{"compound": "cubic MoRu", "space_group": "Pm-3m, No. 221", "method": "r2SCAN+D3(BJ)-ATM", "average DOS within approximately ±0.2 eV of the Fermi level [states/eV per atom]": 1.156, "mean Fermi speed [10⁵ m/s]": 4.819, "spin polarization near EF [%]": 29.87, "maximum atom-resolved spin moment [μB]": 0.685}
{"compound": "CuPt-ordered Ga0.5Al0.5As (11-20)", "system": "10.1 Å film", "method": "DFT (PBEsol)", "conduction band minimum below the vacuum level [eV]": 4.5}
{"compound": "rhombohedral AgGaNBr (11-20)", "space_group": "R3m, No. 160", "system": "6.6 Å film", "method": "PET-OMat-S (machine-learned potential)", "surface energy σ [J m-2]": 0.3}
{"compound": "monoclinic TaNb2C3", "space_group": "P2/m, No. 10", "system": "Ti_{Ta} center, 1 in 4", "method": "DFT (PBEsol)", "average DOS within approximately ±0.4 eV of the Fermi level [states/eV per atom]": 0.344}
{"compound": "Li2TaNbO6", "space_group": "R3", "system": "neutral Li-on-Ta antisite, 40-atom cell", "method": "r2SCAN meta-GGA", "average nearest-neighbor outward relaxation at the defect site [angstrom]": 0.077, "largest displacement of a host atom [angstrom]": 0.160}
{"compound": "GaSb", "space_group": "I-4m2", "system": "(100) surface, 13.6 Å film", "method": "LDA (VWN)", "average DOS within approximately ±0.2 eV of the Fermi level [states/eV per atom]": 0.438}
{"compound": "SrLi", "space_group": "Pm-3m", "method": "PBE+D3", "calculated electronic band gap [eV]": 0.0}
{"compound": "tetragonal Hf2PtCu", "space_group": "P4/mmm, No. 123", "method": "DFT (PBEsol)", "average DOS within approximately ±0.2 eV of the Fermi level [states/eV per atom]": 0.768}
{"compound": "TaVO5", "space_group": "P21/m", "system": "sheet, 1 layer", "method": "HSE06 hybrid DFT", "calculated electronic band gap [eV]": 3.4}
{"compound": "rhombohedral lithium indate (LiInO2)", "space_group": "R-3m, No. 166", "measured": "LiInO2 (I41/amd): optical gap = 4.0 eV (from a Tauc plot, at an unstated temperature, by diffuse reflectance, on a powder)", "method": "HSE06@PBE", "calculated maximum bandgap in the neighbourhood of the Fermi energy [eV]": 3.888, "calculated ε(lowest unoccupied) − ε(highest occupied) [eV]": 3.888}
{"compound": "rhombohedral Bi2FeRuO6", "space_group": "R3, No. 146", "method": "DFT (PBEsol)", "volumetric mass density [g cm⁻³]": 9.201, "mean nearest-neighbor separation [angstrom]": 2.069, "a-axis lattice constant [angstrom]": 5.618, "unit-cell parameter c [angstrom]": 13.29, "mean separation ⟨d⟩ between ruthenium and its 6 closest neighbors [angstrom]": 2.023, "mean separation ⟨d⟩ between iron and its 6 closest neighbors [angstrom]": 2.038}
{"compound": "Li4NaF5", "space_group": "I4/mmm", "system": "Cd substituting for Li (site 1 of 2), 1 in 20", "method": "PBE+D3(BJ)", "net spin magnetic moment per cell [μB]": 1, "maximum atom-resolved spin moment [μB]": 0.243}
{"compound": "Ga3AlAs4", "space_group": "P3m1", "system": "(11-20) surface, 8.0 Å film", "method": "DFT (PBEsol)", "ionization potential [eV]": 5.3}
{"compound": "orthorhombic Nb2CrMnP2 (100)", "space_group": "Pmn21, No. 31", "system": "5.3 Å film", "method": "MACE-MPA-0 (machine-learned potential)", "surface energy σ [J m-2]": 2.1}
{"compound": "rhombohedral Zr3NbC4 (11-20)", "space_group": "R-3m, No. 166", "system": "6.6 Å film", "method": "DFT-LDA", "average DOS within approximately ±0.2 eV of the Fermi level [states/eV per atom]": 0.376}
{"compound": "SnSi2CGe2", "space_group": "Imm2", "system": "(010) surface, 7.7 Å film", "method": "DFT (PBE)", "remark": "doubtful: it includes the strain energy of another functional's geometry", "surface energy σ [J m-2]": 0.9}